[LAK] Ba2YInTe5 (Cmc21): calculated Eg^dir = 1.25 eV [lab value: band gap 1.36 eV (powder, diffuse reflectance)]
[r²SCAN0] Mn2ZnAs2 (P-3m1) (remark: in its own antiferromagnetic order): magnetization M = 0.00 μ_B/atom
[vdW-DF2] tetragonal dimolybdenum nitride: lattice constant a = 4.358 angstrom, lattice parameter c = 8.168 angstrom [lab value: a = 4.21, c = 8.06 Å (tetragonal)]
[HSEsol] orthorhombic europium manganite: average volume per atom = 11.4 Å^3/atom [lab value: volume 11.67 Å³/atom (diffraction)]
[BLYP] monoclinic tungsten(IV) oxide (P2_1/c): formation energy from the elements = -2.07 eV/atom [lab value: formation enthalpy -589.6 kJ/mol, or -2.037 eV/atom (298 K, Kubaschewski thermochemical tables)]
[SCAN] CrB-type scandium monosilicide: average volume per atom = 18.0 Å^3/atom
[HSE06, corrected for spin-orbit coupling] α-strontium metatantalate: calculated Eg^dir = 4.81 eV [lab value: band gap 4.4 eV (orthorhombic)]
[r²SCAN+D3] scheelite calcium tungsten oxide (remark: without LO-TO splitting): highest optical phonon frequency at Γ = 928 cm-1 [lab value: highest zone-centre phonon 911 cm⁻¹ (room-temperature Raman scattering)]
[revPBE] Sb2O5 (diantimony pentoxide) (C2/c): calculated energy gap = 0.50 eV [lab value: Sb2O5 (phase not stated): band gap 3.0 eV (anodic passive film on the metal)]
[r²SCAN] BaSrTi2O6 (BST 50/50) (Fm-3m): calculated energy gap = 2.20 eV [lab value: BaSrTi2O6 (alloy, Pm-3m): band gap 3.46 eV (film, optical absorption edge)]
[r²SCAN] Rb2CO3 (dirubidium carbonate) (P2_1/c): formation energy from the elements = -1.89 eV/atom [lab value: formation enthalpy -1128 kJ/mol (298 K)]
[SCAN] spinel zinc gallium oxide (Fd-3m): isotropic shear modulus = 88.3 GPa, polycrystalline Young's modulus E = 231 GPa, Poisson's ratio (polycrystalline average) = 0.309, elastic tensor component C11 = 273 GPa, elastic tensor component C12 = 167 GPa, elastic tensor component C13 = 167 GPa [lab value: Young's modulus 227 GPa (polycrystal)]